{"compound": "Ba2AuGa3Ge4", "space_group": "P-4m2", "system": "neutral vacancy on the Ga sublattice (4-fold site), 30-site supercell, all Δμ = 0 relative to the elemental phases", "method": "DFT-HSE06", "remark": "doubtful: it includes the strain energy of another functional's geometry", "energy of formation [eV]": 0.19}
{"compound": "rhombohedral bismuth selenide", "system": "S at the Se position (6-fold site), 1 out of 21", "method": "r²SCAN+D3(BJ)-ATM", "substitution energy E_sub [eV]": -0.10}
{"compound": "Mg4Hf3ZrRh4Ga4", "space_group": "P-43m", "method": "PET-OMat-S (machine-learned potential)", "average volume per atom [A^3/atom]": 17.1}
{"compound": "Li2Ba2ZrS5", "space_group": "C2/m", "system": "(010) facet, slab thickness = 4.0 Å", "method": "rVV10", "remark": "doubtful: it includes the strain energy of another functional's geometry", "surface energy γ [J m-2]": 0.62}
{"compound": "VNiGe", "space_group": "Pnma", "system": "(001) facet, slab thickness = 10.5 Å", "method": "PET-OMat-S (machine-learned potential)", "surface energy γ [J m-2]": 2.10}
{"compound": "PdSnSe3", "space_group": "P2_1/m", "method": "rVV10", "bulk modulus B0 [GPa]": 41}
{"compound": "Ti3Nb3GeSi2", "space_group": "P-62m", "system": "(10-10) facet, slab thickness = 11.8 Å", "method": "r²SCAN+D3(BJ)", "surface energy γ [J m-2]": 3.08}
{"compound": "Ga7P6As", "space_group": "R3", "system": "neutral vacancy on the Ga sublattice (site 1 of 3), simulation box of 28 atoms", "method": "DFT-r2SCAN", "mean outward relaxation of the nearest neighbours around the defect [angstrom]": -0.038, "maximum host-atom displacement [angstrom]": 0.054}
{"compound": "In2Ga4N5As", "space_group": "P3", "system": "neutral In vacancy (4-fold site), 36-atom cell", "method": "HSE12s", "calculated energy separation between the highest filled and lowest empty states [eV]": 0.832, "net spin magnetization integrated over the cell [μB]": 3, "maximum spin magnetic moment on a single atom [μB]": 0.698}
{"compound": "SrRu2O6", "space_group": "P-31m", "system": "(11-20) surface, 5.2 Å film", "experiment": "bulk SrRu2O6 (P-31m): band gap 0.4 eV (single crystal, 10 K, Ru L3 RIXS)", "method": "DFT-PBEsol", "calculated band-gap energy [eV]": 0.38}
{"compound": "calcium zirconate", "space_group": "R-3", "system": "(0001) facet, slab thickness = 10.1 Å", "method": "HSE12s", "remark": "doubtful: it includes the strain energy of another functional's geometry", "surface energy γ [J m-2]": 0.92}
{"compound": "RhPt2Ni2Al5", "system": "(110)-oriented film, roughly 8 angstroms thick, using the ordered phase's crystallographic axes, outermost platinum atoms replaced by cobalt", "method": "DFT-PBEsol", "⟨dNN⟩ [angstrom]": 2.472, "thickness excluding van der Waals radii [angstrom]": 6.329, "dNN between a substituted site and the rest of the film [angstrom]": 2.398}
{"compound": "CdO", "space_group": "Fm-3m", "system": "Na substituting for Cd, 12.5% Na", "method": "HSEsol", "electronic DOS in a window of about ±0.4 eV centered on the Fermi energy [states/eV per atom]": 0.404}
{"compound": "Ca4GaP", "space_group": "P4/mmm", "system": "neutral Ga-on-P antisite, simulation box of 24 atoms", "method": "DFT-r2SCAN", "electronic DOS in a window of about ±0.4 eV centered on the Fermi energy [states/eV per atom]": 0.587}
{"compound": "Ba6CaMg", "system": "(100)-oriented film, ~10 Å slab cut parallel to {110} of the tetragonal parent structure, with Eu occupying the outermost Ca sites", "method": "DFT-r2SCAN", "remark": "doubtful: the cell isn't fully relaxed", "calculated band-gap energy [eV]": 0.00}
{"compound": "IrPd2Te6", "space_group": "P-31m", "method": "DFT-PBEsol", "electronic DOS in a window of about ±0.2 eV centered on the Fermi energy [states/eV per atom]": 0.403, "polycrystalline shear modulus in the Voigt-Reuss-Hill approximation [GPa]": 31.57, "E_VRH [GPa]": 82.02, "C11 [GPa]": 131.8, "C12 [GPa]": 59.45, "C13 [GPa]": 43.86}
{"compound": "HgBiAs", "space_group": "P3m1", "system": "(11-20) surface, 6.1 Å film", "method": "r²SCAN+SOC", "ionization energy [eV]": 4.55}
{"compound": "AgZnVO4", "space_group": "I-4", "system": "(100) facet, slab thickness = 12.6 Å", "method": "mBEEF", "remark": "doubtful: it includes the strain energy of another functional's geometry", "surface energy γ [J m-2]": 0.48}
{"compound": "Co3Rh5Zn4B4", "space_group": "P1", "method": "DFT-PBEsol", "average volume per atom [A^3/atom]": 11.0}
{"compound": "HgTeO3", "space_group": "P-1", "system": "Cd substituting for Hg (5-fold site), 1 in 8", "method": "DD-RSH-CAM", "calculated largest spacing between adjacent energy levels near the Fermi level [eV]": 4.676, "calculated energy separation between the highest filled and lowest empty states [eV]": 4.676}
{"compound": "MgSn4Te5", "space_group": "R-3m", "method": "DFT-PBEsol", "formation energy [eV/atom]": -0.39}
{"compound": "orthorhombic palladium monosilicide", "system": "(110) facet, slab thickness = 4.4 Å", "method": "DFT-r2SCAN", "surface energy γ [J m-2]": 1.47}
{"compound": "TaMo3S3Se5", "space_group": "P3m1", "system": "neutral Cu interstitial defect, simulation box of 36 atoms", "method": "rev-vdW-DF2", "maximum host-atom displacement [angstrom]": 0.115}
{"compound": "In2Ga2Se3Te", "system": "neutral Se vacancy (site 2 of 3) in a sheet, 32-atom cell", "method": "vdW-DF2", "remark": "doubtful", "electron affinity χ [eV]": 4.85}